{"compound": "AlCdGeN₃", "space_group": "P2₁", "method": "M11", "computed band gap [eV]": 8.33}
{"compound": "KCsO₂Cl", "space_group": "Cm", "method": "LAK", "remark": "doubtful: it includes the strain energy of another functional's geometry", "formation energy [eV/atom]": -1.41}
{"compound": "AlTiRu", "space_group": "I4mm", "method": "vdW-DF2", "remark": "doubtful: it includes the strain energy of another functional's geometry", "formation energy [eV/atom]": -0.56}
{"compound": "K₃SbSe₃", "space_group": "R3m", "method": "DFT-HSE06", "computed smallest direct gap [eV]": 2.823}
{"compound": "GePb10C", "space_group": "P3m1", "method": "DFT-r2SCAN", "lowest optical phonon at the zone centre (negative if imaginary) [cm⁻¹]": 11.86}
{"compound": "wurtzite CdO", "space_group": "P63mc", "measured": "CdO (rocksalt, Fm-3m): highest zone-centre phonon = 262 cm⁻¹ (infrared measurements)", "method": "DFT-HSE06", "remark": "without LO-TO splitting", "highest zone-center phonon frequency [cm-1]": 456}
{"compound": "AlSc₃N₄", "space_group": "I4/mmm", "system": "+1% (001) biaxial strain", "method": "DFT-HSE06", "lattice constant a [Å]": 4.473, "lattice constant c [Å]": 8.670, "density [g/cm³]": 4.171, "mean distance to the nearest neighbour [Å]": 2.139, "shortest distance from Sc to its first shell of neighbours [Å]": 2.168, "longest distance from Sc to its first shell of neighbours [Å]": 2.266}
{"compound": "GaAlCu₄S₆", "space_group": "Cm", "system": "+2.4% (001) biaxial strain", "method": "DFT-HSE06", "volume [Å³/atom]": 19.0}